r2SCAN meta-GGA gives Cr<sub>3</sub>Hf<sub>2</sub>Si<sub>4</sub> (space group P2<sub>1</sub>/c, #14) a net magnetic moment of 0.0 μB per atom.
r2SCAN meta-GGA gives Y3ScGa2 (space group Ibam) a net magnetic moment of 0.4 μB per atom.
r2SCAN meta-GGA predicts that InPdSr<sub>3</sub> (space group C2/m, #12) has a net magnetic moment of 0.0 μB per atom.
r²SCAN+U gives CuF<sub>6</sub>NaRh (space group P4<sub>2</sub>nm, #102) a net magnetic moment of 0.0 μB per atom.
r2SCAN meta-GGA gives GdFe4P12 (space group Im-3) a net magnetic moment of 0.4 μB per atom.
r2SCAN meta-GGA gives Cu3(P2O7)2 (space group P-1) a net magnetic moment of 0.0 μB per atom.
r²SCAN+U+rVV10 predicts that Br<sub>8</sub>CoK<sub>3</sub>Na<sub>3</sub> (space group R-3m, #166) has a net magnetic moment of 0.0 μB per atom.
r2SCAN meta-GGA gives CCo<sub>6</sub>Ge<sub>2</sub> (space group P4/mmm, #123) a net magnetic moment of 0.5 μB per atom.
Experimentally, Cu2O4Se (P213) has a saturation moment per atom of 0.1429 μB (single crystal, 2 K, SQUID magnetometry). r2SCAN meta-GGA gives Cu<sub>2</sub>O<sub>4</sub>Se-II a net magnetic moment of 0.0 μB per atom.
r²SCAN+U predicts that Mo<sub>2</sub>NiO<sub>8</sub>Tl (space group P-3m1, #164) has a net magnetic moment of 0.0 μB per atom.
r²SCAN+U gives MnO<sub>12</sub>V<sub>4</sub> (space group P1, #1) a net magnetic moment of 0.0 μB per atom.
r²SCAN+rVV10 predicts that Rb2HgPuCl6 (space group P-1) has a net magnetic moment of 0.4 μB per atom.
r²SCAN+rVV10 predicts that rock-salt AsGd has a net magnetic moment of 0.0 μB per atom.
r²SCAN+U predicts that Ba<sub>2</sub>O<sub>4</sub>V (space group Pnma, #62) has a net magnetic moment of 0.1 μB per atom.
r2SCAN meta-GGA predicts that V3MnFe2 (space group P4/mmm) has a net magnetic moment of 0.3 μB per atom.
r²SCAN+U predicts that Cr<sub>2</sub>O<sub>7</sub>Y<sub>2</sub> (space group C2/m, #12) has a net magnetic moment of 0.0 μB per atom.
r2SCAN meta-GGA predicts that CaNpO<sub>8</sub>P<sub>2</sub> (space group C2, #5) has a net magnetic moment of 0.2 μB per atom.
r²SCAN+U+rVV10 predicts that RbCoAlCl₆ (space group C2) has a net magnetic moment of 0.0 μB per atom.
r²SCAN+U predicts that Ba<sub>2</sub>CoO<sub>6</sub>Rh (space group I4/mmm, #139) has a net magnetic moment of 0.6 μB per atom.
r²SCAN+U predicts that CoNbO<sub>6</sub>Ta (space group P4<sub>2</sub>nm, #102) has a net magnetic moment of 0.0 μB per atom.
r2SCAN meta-GGA predicts that Mn<sub>5</sub>P<sub>4</sub>Ti<sub>3</sub> (space group Pm, #6) has a net magnetic moment of 0.3 μB per atom.
r²SCAN+U+rVV10 predicts that I<sub>8</sub>K<sub>3</sub>MnNa<sub>3</sub> (space group R-3m, #166) has a net magnetic moment of 0.0 μB per atom.
r²SCAN+U gives CsCe(CO3)2 (space group C2/c) a net magnetic moment of 0.1 μB per atom.
r2SCAN meta-GGA gives LaFeCo2 (space group R-3m) a net magnetic moment of 0.0 μB per atom.
r²SCAN+rVV10 predicts that Bi<sub>4</sub>TiZr<sub>3</sub> (space group Pmmn, #59) has a net magnetic moment of 0.0 μB per atom.
r²SCAN+U predicts that Fe<sub>2</sub>NiO<sub>12</sub>P<sub>3</sub> (space group R-3c, #167) has a net magnetic moment of 0.6 μB per atom.
r2SCAN meta-GGA gives GeIn<sub>3</sub>La<sub>4</sub> (space group Pmm2, #25) a net magnetic moment of 0.0 μB per atom.
r²SCAN+U predicts that K2USi6O15 (space group C2/c) has a net magnetic moment of 0.1 μB per atom.
r²SCAN+U predicts that CaFe<sub>2</sub>HO<sub>12</sub>P<sub>3</sub> (space group P2<sub>1</sub>/c, #14) has a net magnetic moment of 0.0 μB per atom.
r2SCAN meta-GGA predicts that CoLa<sub>8</sub>Pt<sub>2</sub>Rh (space group P2/m, #10) has a net magnetic moment of 0.0 μB per atom.
r2SCAN meta-GGA gives CuO<sub>5</sub>PdSr<sub>2</sub> (space group Cmc2<sub>1</sub>, #36) a net magnetic moment of 0.0 μB per atom.
r²SCAN+rVV10 gives Tl3U3VS8 (space group R-3m) a net magnetic moment of 0.7 μB per atom.